ordered ZnS0.5Te0.5 (P-4m2) by PBE+D3 → elastic constant C33 80.42 GPa, elastic constant C44 35.84 GPa, Poisson's ratio (Hill average) 0.306, longitudinal speed of sound in a polycrystal 4.348 km/s, transverse speed of sound in a polycrystal 2.301 km/s, elastic Debye temperature 266.4 K
YGa2N3 (P-3m1) by r²SCAN → elastic constant C33 420.8 GPa, elastic constant C44 87.92 GPa, Poisson's ratio (Hill average) 0.313, longitudinal speed of sound in a polycrystal 6.823 km/s, transverse speed of sound in a polycrystal 3.563 km/s, elastic Debye temperature 531.8 K
BN (P-6m2) by GFN1-xTB (tight binding) → elastic constant C33 9.89 GPa, elastic constant C44 0.40 GPa
PbCdS2 (P4/mmm) by rVV10 → elastic constant C33 123.7 GPa, elastic constant C44 20.88 GPa
GaPO4 (I-4) by DFT-LDA → elastic constant C33 62.45 GPa, elastic constant C44 21.02 GPa, Poisson's ratio (Hill average) 0.225, longitudinal speed of sound in a polycrystal 3.910 km/s, transverse speed of sound in a polycrystal 2.328 km/s, elastic Debye temperature 318.2 K
ScGaAlN3 (P3m1) by GGA-PBEsol → elastic constant C33 505.0 GPa, elastic constant C44 118.3 GPa, hole mass (harmonic mean over directions) 0.682 m_e
ScIrAs (P-62m) by GGA-PBEsol → elastic constant C33 265.4 GPa, elastic constant C44 69.27 GPa, Poisson's ratio (Hill average) 0.304, longitudinal speed of sound in a polycrystal 5.165 km/s, transverse speed of sound in a polycrystal 2.740 km/s, elastic Debye temperature 361.0 K
BaCd2P2 (P-3m1) by GGA-PBEsol → elastic constant C33 99.94 GPa, elastic constant C44 31.33 GPa, Poisson's ratio (Hill average) 0.250, longitudinal speed of sound in a polycrystal 4.287 km/s, transverse speed of sound in a polycrystal 2.475 km/s, elastic Debye temperature 281.0 K
wurtzite BP (P63mc) by r²SCAN → elastic constant C33 481.3 GPa, elastic constant C44 145.3 GPa, Poisson's ratio (Hill average) 0.116, Vickers hardness (empirical estimate) 26.56 GPa, longitudinal speed of sound in a polycrystal 11.66 km/s, transverse speed of sound in a polycrystal 7.682 km/s; vs experiment: BP (F-43m): Poisson's ratio 0.19, Vickers hardness 28 GPa (polycrystal, load 10 N, Vickers microhardness)
SiC (R-3m) by GFN1-xTB (tight binding) → elastic constant C33 459.7 GPa, elastic constant C44 102.5 GPa, Poisson's ratio (Hill average) 0.238, longitudinal speed of sound in a polycrystal 11.28 km/s, transverse speed of sound in a polycrystal 6.612 km/s, elastic Debye temperature 962.5 K; vs experiment: SiC (phase not stated): Poisson's ratio 0.19 (ceramic, sintered), longitudinal speed of sound 12.2 km/s (ceramic, average over several tests, plate impact tests), transverse speed of sound 7640 m/s (ceramic, density 3.1 g/cm3, acoustic microscopy pulse echo), Debye temperature 1200 K (298 K)
trigonal Te (P3121) by r²SCAN (remark: doubtful: it relaxed to a cell whose proportions differ from the given one's by over 8%) → elastic constant C33 60.63 GPa, elastic constant C44 24.29 GPa, Poisson's ratio (Hill average) 0.218, longitudinal speed of sound in a polycrystal 2.327 km/s, transverse speed of sound in a polycrystal 1.397 km/s, elastic Debye temperature 139.3 K; vs experiment: C33 72.2 GPa (trigonal, single crystal), C44 31.4 GPa (trigonal, adiabatic), Poisson's ratio 0.33 (hexagonal), longitudinal speed of sound 2.61 km/s, transverse speed of sound 1.41 km/s (polycrystal, 98% dense, ultrasonic pulse-echo), Debye temperature 153 K (trigonal)
Cu2InAlO4 (P-3m1) by WC → elastic constant C33 444.7 GPa, elastic constant C44 18.87 GPa, Poisson's ratio (Hill average) 0.365, longitudinal speed of sound in a polycrystal 6.019 km/s, transverse speed of sound in a polycrystal 2.779 km/s, elastic Debye temperature 408.4 K
ordered In2S1.5Se1.5 (R32) by r²SCAN → elastic constant C33 108.2 GPa, elastic constant C44 17.75 GPa, Poisson's ratio (Hill average) 0.361, longitudinal speed of sound in a polycrystal 4.363 km/s, transverse speed of sound in a polycrystal 2.036 km/s, elastic Debye temperature 236.5 K
cassiterite (SnO2) by GGA-PBEsol → elastic constant C33 409.7 GPa, elastic constant C44 90.89 GPa, Poisson's ratio (Hill average) 0.300; vs experiment: C33 449 GPa (single crystal, ultrasonic pulse superposition), C44 103.1 GPa (single crystal, 300 K), Poisson's ratio 0.29 (298 K)
InGaN2 (P3m1) by GGA-PBE → elastic constant C33 284.1 GPa, elastic constant C44 59.07 GPa, Poisson's ratio (Hill average) 0.286, Vickers hardness (empirical estimate) 10.47 GPa, longitudinal speed of sound in a polycrystal 6.033 km/s, transverse speed of sound in a polycrystal 3.305 km/s
ordered BaHf0.5Zr0.5O3 (P4/mmm) by GGA-PBEsol → elastic constant C33 338.4 GPa, elastic constant C44 89.80 GPa, Poisson's ratio (Hill average) 0.245, longitudinal speed of sound in a polycrystal 6.453 km/s, transverse speed of sound in a polycrystal 3.748 km/s, elastic Debye temperature 508.4 K
ordered AlAs0.5Sb0.5 (P-4m2), on the lattice of Ga2AsSb by GGA-PBE → elastic constant C33 85.60 GPa, elastic constant C44 41.50 GPa, Poisson's ratio (Hill average) 0.255, longitudinal speed of sound in a polycrystal 5.097 km/s, transverse speed of sound in a polycrystal 2.923 km/s, elastic Debye temperature 322.9 K
wurtzite GaAs (P63mc) by PW91 → elastic constant C33 139.4 GPa, elastic constant C44 32.30 GPa, Poisson's ratio (Hill average) 0.231, Vickers hardness (empirical estimate) 6.046 GPa, longitudinal speed of sound in a polycrystal 4.755 km/s, transverse speed of sound in a polycrystal 2.812 km/s; vs experiment: GaAs (F-43m): Poisson's ratio 0.244 (isotropic average of measured elastic constants), Knoop hardness 731 kgf/mm², or 7.17 GPa (298 K), longitudinal speed of sound 5.24 km/s, transverse speed of sound 3.35 km/s (300 K)
Cs2FCl (R-3m) by vdW-DF-cx → elastic constant C33 33.74 GPa, elastic constant C44 16.42 GPa
In2AlP2As (I-4m2) by GGA-PBEsol → elastic constant C33 95.26 GPa, elastic constant C44 43.39 GPa, Poisson's ratio (Hill average) 0.291, Vickers hardness (empirical estimate) 5.044 GPa, longitudinal speed of sound in a polycrystal 5.047 km/s, transverse speed of sound in a polycrystal 2.738 km/s
wurtzite CdS (P63mc) by GGA-PBEsol → elastic constant C33 95.71 GPa, elastic constant C44 15.01 GPa, Poisson's ratio (Hill average) 0.371, longitudinal speed of sound in a polycrystal 4.188 km/s, transverse speed of sound in a polycrystal 1.893 km/s, elastic Debye temperature 217.9 K; vs experiment: C33 94.4 GPa (greenockite, single crystal, 298 K), C44 14.89 GPa (quoted from Bolef et al.), Poisson's ratio 0.364 (isotropic average of measured elastic constants), longitudinal speed of sound 4.5 km/s (single crystal, 300 K, piezoelectrically active mode), transverse speed of sound 1.8 km/s (300 K), Debye temperature 219 K
BAs (P-6m2) by rev-vdW-DF2 → elastic constant C33 24.00 GPa, elastic constant C44 5.72 GPa
MoN2 (P63/mmc) by GGA-PBEsol → elastic constant C33 995.5 GPa, elastic constant C44 224.9 GPa, Poisson's ratio (Hill average) 0.243, longitudinal speed of sound in a polycrystal 9.370 km/s, transverse speed of sound in a polycrystal 5.458 km/s, elastic Debye temperature 856.8 K
WC-type NbN (P-6m2) by GGA-PBE → elastic constant C33 761.9 GPa, elastic constant C44 213.9 GPa, Poisson's ratio (Hill average) 0.223, longitudinal speed of sound in a polycrystal 8.587 km/s, transverse speed of sound in a polycrystal 5.129 km/s, elastic Debye temperature 761.2 K; vs experiment: NbN (hexagonal epsilon-NbN, P63/mmc): Poisson's ratio 0.272 (ceramic, 300 K, ultrasonic interferometry), longitudinal speed of sound 8.77 km/s (ceramic, 300 K, ultrasonic interferometry), transverse speed of sound 4.91 km/s (ceramic, 300 K, ultrasonic interferometry); NbN (phase not stated): Debye temperature 309 K
LiInO2 (R-3m) by GGA-PBEsol → elastic constant C33 143.5 GPa, elastic constant C44 33.86 GPa, Poisson's ratio (Hill average) 0.295, longitudinal speed of sound in a polycrystal 5.329 km/s, transverse speed of sound in a polycrystal 2.874 km/s, elastic Debye temperature 431.0 K
WZ InP by GGA-PBEsol → elastic constant C33 132.4 GPa, elastic constant C44 26.65 GPa, Poisson's ratio (Hill average) 0.295, Vickers hardness (empirical estimate) 4.863 GPa, longitudinal speed of sound in a polycrystal 4.809 km/s, transverse speed of sound in a polycrystal 2.593 km/s; vs experiment: InP (F-43m): Poisson's ratio 0.36, transverse speed of sound 3.08 km/s; InP (sphalerite, F-43m): Knoop hardness 535 kgf/mm² (H15 load); InP (zincblende, F-43m): longitudinal speed of sound 5.13 km/s (300 K)
wurtzite GaSb by r²SCAN → elastic constant C33 123.0 GPa, elastic constant C44 27.60 GPa, Poisson's ratio (Hill average) 0.246, Vickers hardness (empirical estimate) 4.962 GPa, longitudinal speed of sound in a polycrystal 4.206 km/s, transverse speed of sound in a polycrystal 2.442 km/s; vs experiment: GaSb (F-43m): microindentation hardness 4.48 GPa, longitudinal speed of sound 4.26 km/s (298 K), transverse speed of sound 2.52 km/s; GaSb (sphalerite, F-43m): Poisson's ratio 0.3
CaNbO2S (P4/mmm) by GGA-PBE → elastic constant C33 185.2 GPa, elastic constant C44 21.96 GPa, Poisson's ratio (Hill average) 0.310
WSiAs (P4/nmm) by GGA-PBE → elastic constant C33 272.9 GPa, elastic constant C44 91.49 GPa, Poisson's ratio (Hill average) 0.295, longitudinal speed of sound in a polycrystal 5.192 km/s, transverse speed of sound in a polycrystal 2.801 km/s, elastic Debye temperature 371.8 K
Zn2SSe (P3m1) by DFT-LDA → elastic constant C33 142.3 GPa, elastic constant C44 23.80 GPa, Poisson's ratio (Hill average) 0.332, longitudinal speed of sound in a polycrystal 4.863 km/s, transverse speed of sound in a polycrystal 2.440 km/s, elastic Debye temperature 297.4 K
MoSSe (P-3m1) by DFT-LDA → elastic constant C33 39.80 GPa, elastic constant C44 12.12 GPa, Poisson's ratio (Hill average) 0.246
Sr2HfNbO6 (P4/mmm) by GGA-PBEsol → elastic constant C33 373.9 GPa, elastic constant C44 64.62 GPa